Calculated properties

Formula  Symmetry  Case  experiment  Functional  Remark  Result
ZnSiO3  No. 72  +0.75% [100] uniaxial strain  -  GGA-PBEsol  -  directional harmonic mean hole mass ⟨1/mh*⟩⁻¹ 1.611 m_0; energy relative to the unstrained structure 0.130 meV/atom; uniaxial normal stress (compression negative) 0.339 GPa
ZrTaGe2Si2  C2  -  -  MACE-MPA-0 (machine-learned potential)  without LO-TO splitting  highest optical phonon frequency at Γ 328 1/cm
SrV3O8  No. 11  -  -  r²SCAN  -  maximum site-projected spin moment 0.950 Bohr magnetons
In3ScN4  Pm  -  -  r²SCAN  -  atomic volume 15 Å³/atom
Ca3ZnCrO6  R-3c  -  -  PBE+U  -  atomic volume 12 Å³/atom
bct Sn  I4/mmm  -  a = 3.182, c = 5.831 Å (diffraction); Sn (white (β), I41/amd): density 7.28 g/cm³ (298 K)  GGA-PBE  -  ρ 7.099 g/cc; average nearest-neighbor distance 3.321 Å; lattice parameter a 3.630 Å; c 4.215 Å; average nearest-neighbor distance at the 12-coordinate Sn site 3.424 Å
NbCo2Al  No. 123  -  NbCo2Al (L2_1, Fm-3m): saturation moment per atom 0.338 μB  DFT-LDA  -  magnetic moment 0.0 μB/atom
CuPt-type InGaAs2  -  -  -  r²SCAN  without LO-TO splitting  highest optical phonon frequency at Γ 249 1/cm
TlGa3AlN5  No. 160  -  -  WC  doubtful: it includes the strain energy of another functional's geometry  E_form -0.4 eV per atom
Fe4RhCo3  No. 123  -  -  GGA-PBEsol  -  bulk elastic modulus 220 GPa
Pd2CuAl  P-6m2  at 4 GPa  -  GGA-PBEsol  -  N(E) within ~0.2 eV of EF 0.496 states/eV per atom
SrGeMoO6  No. 149  biaxially strained by -2.25% in the (11-20) plane, cell otherwise fixed  -  PET-OMAD-S+D3(BJ) (machine-learned potential)  -  energy relative to the unstrained structure 10.12 meV/atom; average in-plane stress (tensile positive) -5.810 GPa
ZrSe2  No. 164  P = 2 GPa  ZrSe2 (1T, P-3m1) at ambient pressure: band gap 1.1 eV  r2SCAN+rVV10  -  calculated band gap 0.0 eV
MoReS2Se2  No. 187  biaxially strained by +1.6% in the (0001) plane, cell otherwise fixed  -  PBE+D3(BJ)  -  calculated band gap 0.0 eV
Y2SiWO8  I-4  +1% uniaxial strain along [001]  -  GGA-PBEsol  -  energy relative to the unstrained structure 0.609 meV/atom; uniaxial normal stress (compression negative) 1.944 GPa
Sr6Ru2MnO12  C2/m  -  -  PBE+U  -  lattice parameter a 16.82 Å; lattice parameter b 5.645 Å; c 6.841 Å; β (conventional cell) 113.5 °
SnO  No. 31  P = 1 GPa  SnO (P4/nmm) at ambient pressure: band gap 0.7 eV  GW (G0W0@PBE)  -  calculated band gap 2.0 eV
Sr2OCl2  No. 65  P = 1.5 GPa  -  r²SCAN  -  d_max from O to its first coordination shell 2.396 Å; volume change -3.203 %
Fe2CoPd  No. 123  biaxially strained by -4.5% in the (001) plane, cell otherwise fixed  -  r²SCAN  -  N(E) within ~0.2 eV of EF 0.459 states/eV per atom; mean Fermi speed 5.097 10⁵ m/s; spin polarisation near the Fermi level -45.86 %; maximum site-projected spin moment 3.044 Bohr magnetons
GaAlAsSb  R3m  -  -  GGA-PBEsol  without LO-TO splitting  highest optical phonon frequency at Γ 323 1/cm
tetragonal BaTiO3  P4mm  +3% biaxial strain in the (110) plane, other dimensions held  unstrained BaTiO3 (tetragonal, P4mm): smallest direct gap 3.05 eV (single crystal, 298 K, from k^2 extrapolation, optical absorption edge)  GW (G0W0@PBE)  -  calculated direct gap Eg,dir 3.736 eV
TaTi3Si4  No. 47  under biaxial strain of +4.5% in the (001) plane  -  r²SCAN  -  atomic volume 15 Å³/atom
CoSe  No. 194  -  volume 15.12 Å³/atom (diffraction)  PET-OMat-S (machine-learned potential)  -  atomic volume 15 Å³/atom
Ga4Sb3P  No. 215  -  -  GGA-PBE  -  lattice parameter a 6.037 Å; ρ 5.095 g/cc; average nearest-neighbor distance 2.542 Å